Computed values

rhombohedral LaCuAl₄Ge₂ (space group R-3m) | MACE-MPA-0 (machine-learned potential) | shear modulus (VRH average): 36.67 GPa | Hill Young's modulus EH: 95.43 GPa | second-order elastic constant C11: 131.1 GPa | second-order elastic constant C12: 46.64 GPa | second-order elastic constant C13: 58.49 GPa | second-order elastic constant C33: 132.3 GPa
hexagonal Sc₃CoGa₃Ge₂ (space group P-62m), +0.75% uniaxial strain along [1-100] | PET-MAD-S 1.6 (machine-learned potential) | V/N: 16.7 A^3/atom
monoclinic CH₇N₇O₄ (space group Pc), +1.2% biaxial strain in the (001) plane | r2SCAN+D3(BJ) | maximum first-shell H–neighbour separation r_max: 1.018 Å
monoclinic FeCoB₂ (space group P2₁/m), P21/m order with 60% unlike pairs | DFT-PBEsol | electronic density of states near the Fermi level (within about 0.4 eV): 0.705 states/eV per atom | near-EF spin polarization: -31.35 % | maximum local spin moment: 0.662 μ_B | ΔE relative to the Amm2 configuration: 8.389 meV/atom
tetragonal PrAg₂Ga₂ (space group I4/mmm) | DFT-PBEsol | electronic density of states near the Fermi level (within about 0.2 eV): 2.244 states/eV per atom | near-EF spin polarization: 70.11 % | maximum local spin moment: 2.024 μ_B
cubic Fe₆PtPd (space group Fm-3m) | DFT-r2SCAN | E_form: -0.08 eV per atom
lithium niobite (LiNbO₂), -1.5% uniaxial strain along [1-100] | DFT-PBEsol | V/N: 9.3 A^3/atom; vs measured: unstrained LiNbO2 (P63/mmc): volume = 9.66 Å³/atom (diffraction)
K2HgSiTe4 (space group I-42m) | DFT-HSE06 | calculated band gap: 1.57 eV
orthorhombic Be₈HfTa₃ (space group Fmmm) | DFT (LDA) | calculated band gap: 0.00 eV
Ti2Fe2Ir4CoNi3Ga4 (space group Fmm2) | DFT-PBEsol | net magnetic moment μ: 0.36 μ_B/atom
trigonal Cd₂Mg₂SSe₃ (space group P3m1) | TASK | me*: 0.25 m0
cubic BaSrZrMnO₆ (space group F-43m), spins up-up-down | HISS | calculated band gap: 4.18 eV
orthorhombic Mg₄La₂NdPd₄ (space group Immm) | DFT-PBEsol | net magnetic moment μ: 0.34 μ_B/atom
tetragonal La₂RhCuB₂N₂ (space group P-4m2) | HSE12 | calculated band gap: 0.00 eV
Nb2N (space group I41/amd) | PBEsol+DMFT | largest screened d-shell local moment in the paramagnetic phase: 0.080 μ_B | maximum instantaneous local moment of a d shell: 1.667 μ_B | quasiparticle mass enhancement factor m*/mb: 1.102
tetragonal B₂Al₃N₄P (space group I-4m2) | PET-OMAD-S (machine-learned potential) | K0: 199 GPa